Computed values

| formula | symmetry | system | functional | remark | result | measured |
|---|---|---|---|---|---|---|
| In$_{2}$Al$_{2}$NP$_{3}$ | Amm2, orthorhombic | -1.5% biaxial strain parallel to (001) | GFN1-xTB (tight binding) | - | lowest zone-centre optic mode frequency (negative when imaginary) 22.58 cm⁻¹ | - |
| HfPd | Cmcm, orthorhombic | - | hybrid DFT (HSE06) | doubtful: it includes the strain energy of another functional's geometry | E$_{form}$ -0.79 eV/atom | formation enthalpy = -134.8 kJ/mol (high-temperature mixing calorimetry at 1400 K) |
| SiGe | Pmma | - | DFT (PBEsol) | - | volume 21.3 Å³/atom | - |
| MgCdTe$_{2}$ | P$\bar{4}$m2, tetragonal | +1.5% biaxial strain parallel to (001) | DFT (PBEsol) | without LO-TO splitting | maximum zone-center phonon frequency (no LO-TO splitting) 248 cm⁻¹ | - |
| MgCo | P4/mmm, tetragonal | - | DFT (r2SCAN) | - | density of electronic states g(E) within roughly 0.2 eV on either side of the Fermi level 0.358 states/eV per atom; ⟨v$_{F}$⟩ 5.439 10⁵ m/s; spin polarization around the Fermi energy -2.80 %; largest local spin magnetic moment μ$_{spin}$ 1.464 Bohr magnetons | - |
| Si$_{5}$C$_{3}$ | R3m, rhombohedral | - | non-SCC DFTB (tight binding) | doubtful: it relaxed to a cell whose proportions differ from the given one's by over 8% | volume 14.9 Å³/atom | - |
| Mg$_{3}$BeS$_{2}$Se$_{2}$ | R3m, rhombohedral | - | r2SCAN+D3(BJ) | - | E$_{form}$ -1.36 eV/atom | - |
| Y$_{2}$RuAgC | P4/mmm, tetragonal | - | hybrid DFT (HSE06) | - | E$_{form}$ -0.48 eV/atom | - |
| CsRbCd$_{2}$P$_{2}$ | P4mm, tetragonal | - | MGGAC | - | CBM effective mass 0.30 m_e | - |
| CaIrGaAl | R3m, rhombohedral | - | PET-OMAD-S (machine-learned potential) | - | lowest zone-centre optic mode frequency (negative when imaginary) 115.0 cm⁻¹ | - |
| SiC | Cm | - | HISS | - | theoretical band-gap energy 0.00 eV | SiC (phase not stated): band gap = 2.3 eV (298 K, one of two polymorphs) |
| Co$_{4}$HfNbSi$_{4}$ | Cmmm, orthorhombic | +1.6% axial strain in the [100] direction | HSE12s | - | density of electronic states g(E) within roughly 0.2 eV on either side of the Fermi level 0.305 states/eV per atom; E$_{strained}$ − E$_{unstrained}$ 3.847 meV/atom; uniaxial stress (tension positive) 5.923 GPa | - |
| Mg$_{2}$RuGa$_{3}$ | R$\bar{3}$m, rhombohedral | - | DFT (r2SCAN) | - | density of electronic states g(E) within roughly 0.4 eV on either side of the Fermi level 0.378 states/eV per atom | - |
| TiSe$_{2}$ | P6$_{3}$mc, hexagonal | -1.6% biaxial strain parallel to (0001) | DFT (LDA) | - | volume 19.8 Å³/atom | unstrained TiSe2 (P-3m1): volume = 21.80 Å³/atom (diffraction) |
| Au$_{2}$Ag$_{2}$In | C2/m, monoclinic | - | DFT (r2SCAN) | - | room-temperature resistivity 6.6 μΩ-cm | - |
| Sc2IrCu | Fm-3m | +2.4% biaxial strain in the (110) plane | DFT (LDA) | - | density of electronic states g(E) within roughly 0.2 eV on either side of the Fermi level 0.622 states/eV per atom; ⟨v$_{F}$⟩ 4.651 10⁵ m/s; E$_{strained}$ − E$_{unstrained}$ 13.43 meV/atom; ⟨σ$_{∥}$⟩ (tension positive) 5.467 GPa | - |
| delta-GaSe | - | +1% axial strain in the [11$\bar{2}$0] direction | r2SCAN+D3(BJ) | - | average transverse strain -0.238 % | - |
| Ti3PtZn2 | P4mm | - | hybrid DFT (HSE06) | - | theoretical band-gap energy 0.00 eV | - |
| Sr$_{2}$ZrTiO$_{6}$ | C2/m, monoclinic | - | AM05 | doubtful: it includes the strain energy of another functional's geometry | E$_{form}$ -3.35 eV/atom | - |
| CuLa2N2 | I4/mmm | - | PET-MAD-S 1.6 (machine-learned potential) | - | G$_{H}$ 48.28 GPa; polycrystalline Young's modulus (Hill) 125.5 GPa; elastic modulus C$_{11}$ 172.0 GPa; elastic modulus C$_{12}$ 79.26 GPa; elastic modulus C$_{13}$ 57.91 GPa; elastic modulus C$_{33}$ 207.4 GPa | - |
| Li$_{2}$GaBTe$_{4}$ | I$\bar{4}$, tetragonal | - | DFT (r2SCAN) | - | calculated density 4.674 g cm⁻³; average nearest-neighbor distance ⟨d$_{NN}$⟩ 2.454 angstrom; lattice parameter along the a axis 6.281 angstrom; lattice parameter c 10.89 angstrom; average distance from the Te site to its first coordination shell 2.289 angstrom | - |
| cubic Laves phase NbCr$_{2}$ | - | -1.6% axial strain in the [001] direction | HISS+SOC | - | theoretical band-gap energy 0.00 eV | - |
| NaAgYInI$_{6}$ | R3, rhombohedral | -1% biaxial strain parallel to (0001) | DFT (r2SCAN) | - | E$_{strained}$ − E$_{unstrained}$ 0.556 meV/atom; ⟨σ$_{∥}$⟩ (tension positive) -0.224 GPa | - |
| BaSr$_{3}$Pd | I4mm, tetragonal | - | DFT (r2SCAN) | - | E$_{form}$ -0.30 eV/atom | - |
| merenskyite (PdTe$_{2}$) | - | - | rev-vdW-DF2 | without LO-TO splitting | maximum zone-center phonon frequency (no LO-TO splitting) 178 cm⁻¹ | - |
| Ti3MoIr2 | Cmmm | - | BLYP | - | volume 15.8 Å³/atom | - |
| Ca$_{2}$Nb$_{2}$O$_{7}$ | Cmc2$_{1}$, orthorhombic | fixed Sr$_{2}$Nb$_{2}$O$_{7}$ cell | DFT (r2SCAN) | without LO-TO splitting | maximum zone-center phonon frequency (no LO-TO splitting) 868 cm⁻¹ | - |
| CsSiSe3 | P-1 | - | DFT (PBEsol) | - | v$_{t}$ (polycrystal) 1.229 km/s; Debye characteristic temperature from elastic data 129.4 K | - |
| CaScCo$_{2}$Pb$_{2}$ | P$\bar{3}$m1, trigonal | - | hybrid DFT (HSE06) | - | elastic modulus C$_{33}$ 88.91 GPa; elastic modulus C$_{44}$ 34.66 GPa; Hill-averaged Poisson ratio 0.263; longitudinal wave velocity of the polycrystalline aggregate 3.826 km/s; v$_{t}$ (polycrystal) 2.169 km/s; Debye characteristic temperature from elastic data 261.0 K | - |
| α-V$_{2}$O$_{5}$ | Pmmn, orthorhombic | +1% biaxial strain parallel to (001) | DFT (PBEsol) | without LO-TO splitting | maximum zone-center phonon frequency (no LO-TO splitting) 1017 cm⁻¹ | unstrained V2O5 (Pmmn): highest zone-centre phonon = 992 cm⁻¹ (Raman spectroscopy) |
| BaAuO$_{2}$ | C2/m, monoclinic | - | hybrid DFT (HSE06) | - | calculated density 8.440 g cm⁻³; average nearest-neighbor distance ⟨d$_{NN}$⟩ 2.189 angstrom; lattice parameter along the a axis 7.312 angstrom; length of lattice vector b 10.19 angstrom; lattice parameter c 3.871 angstrom; angle β between the conventional lattice vectors a and c 90.24 ° | - |
| V$_{3}$S$_{2}$ | I4/mmm, tetragonal | at p = 1.5 GPa | r2SCAN+D3(BJ) | - | lowest zone-centre optic mode frequency (negative when imaginary) 91.46 cm⁻¹ | - |